compound & symmetry & system & theory & electron work function [eV] & experiment \\
\hline
BiSbTe$_{3}$ & - & Sn at the Bi position (Sn$_{Bi}$) in a sheet, on 1 of 4 sublattice sites & DFT-PBE & 4.97 & - \\
TiGeSi & P2$_{1}$/c & (010) surface plane, thickness t = 9.8 Å & DFT-r2SCAN & 4.02 & - \\
NiAs$_{2}$ (nickel diarsenide) & - & (111)-oriented film, ca. 10 Å thick & DFT-r2SCAN & 4.91 & - \\
Fe$_{2}$O$_{3}$ (iron sesquioxide) & R-3c & (0001) surface plane, thickness t = 8.8 Å & DFT-PBEsol & 3.77 & Fe2O3 (α, R-3c): work function 5.4 eV (single crystal, (0001) face, polished and annealed) \\
TiMo & Cmmm & (010) surface, 4.6 Å film & WC & 4.68 & - \\
CoNiSbI & P3m1 & (11-20) surface, 7.8 Å film & DFT-PBE & 4.12 & - \\
Cu (copper) & - & (111)-oriented film, approx. thickness 10 Å, Pd instead of the outermost Cu & DFT-PBE & 5.20 & - \\
L11 PtCo & - & (10-10) surface plane, thickness t = 6.2 Å & DFT-PBE & 5.29 & - \\
EuGe2-type calcium disilicide & - & (11-20) surface plane, thickness t = 9.7 Å & DFT (LDA) & 4.16 & - \\
2H-tantalum disulphide & - & freestanding sheet, 3 ML & DFT (LDA) & 6.20 & TaS2 (P63/mmc): work function 5.6 eV \\
GePbCSn & P3m1 & (11-20) surface plane, thickness t = 6.1 Å & DFT (LDA) & 4.25 & - \\
Cu3Au-type Ni$_{3}$Pt & - & (111) surface plane, thickness t = 8.4 Å & DFT (LDA) & 5.32 & - \\
Bi$_{4}$AuSn$_{4}$Cu & C2 & (100) surface plane, thickness t = 9.9 Å & PBE+D3(BJ) & 3.82 & - \\
rock-salt TiN & Fm-3m & (001) surface, 10.6 Å film & DFT-PBE & 2.90 & TiN (Fm-3m): work function 4.7 eV \\
MoSi2-type Hf2Cu & I4/mmm & (001) surface, 16.8 Å film & DFT-PBEsol & 4.02 & - \\
Ti (titanium) & - & (11-20)-oriented film, approx. thickness 7 Å, Ta instead of the outermost Ti & DFT-PBE & 3.86 & - \\